compound; symmetry; case; theory; remark; result; lab value
AlMn; No. 123; -; DFT (PBEsol); not the ground state; volume 12.4 Å³ per atom; -
γ-Ba4Ta2O9; No. 176; -; HSE06 hybrid DFT; -; theoretical smallest direct gap 5.616 eV; -
CuGe2P3; No. 44; -; DFT (PBEsol); -; bulk modulus 89 GPa; CuGe2P3 (alloy, F-43m): bulk modulus 86.7 GPa
LiAlC; P63/mmc; -; PET-OMAD-S (machine-learned potential); -; volume 11.8 Å³ per atom; -
Rh4Co2In2BC; No. 139; -; DFT (PBEsol); -; "transverse speed of sound in a polycrystal 3.096 km/s; elastic Debye temperature 441.4 K"; -
Sc2TiN3; No. 65; -; TM; doubtful: it includes the strain energy of another functional's geometry; energy of formation -1.94 eV per atom; -
C4H7I2NS2; No. 9; uniaxial strain ε = +2.4% along [010]; r2SCAN meta-GGA; -; volume 16.0 Å³ per atom; unstrained C4H7I2NS2 (Cc): volume 15.58 Å³/atom (293 K, diffraction)
Sn2C13Si; No. 156; -; PET-OMat-S (machine-learned potential); -; bulk modulus 128 GPa; -
MgAsP; No. 21; -; DFT (PBEsol); -; volume 22.4 Å³ per atom; -
EuNiSnGe2; No. 107; at the lattice parameters of CaNiSnGe2; DFT (PBEsol); -; "density of states within about 0.2 eV of the Fermi level 0.639 states/eV per atom; spin polarisation near the Fermi level 47.68 %; largest spin moment on one atom 6.526 μB"; -
Lu3AlO6; Cmc21; +1.2% biaxial strain in the (100) plane; DFT (PBEsol); -; theoretical band gap 3.93 eV; -
C12H10Cl2HgN2O4; No. 2; -1.5% biaxial strain parallel to (001); HSE06+D3; -; theoretical smallest direct gap 3.710 eV; -
Cs3SO4H; No. 215; uniaxial strain ε = +2% along [111]; r2SCAN meta-GGA; -; theoretical band gap 3.09 eV; -
La5N4As; No. 71; -; SevenNet-0 (machine-learned potential); -; lowest optical phonon at the zone centre (negative if imaginary) -104.7 cm⁻¹; -
CrPtGa; No. 156; -; r2SCAN+SOC; -; "density of states within about 0.2 eV of the Fermi level 0.375 states/eV per atom; largest spin moment on one atom 3.776 μB; largest orbital moment on one atom, in size 0.031 μB"; -
Li2InGaSe2Te2; No. 1; -; HSE06 hybrid DFT; -; energy of formation -0.84 eV per atom; -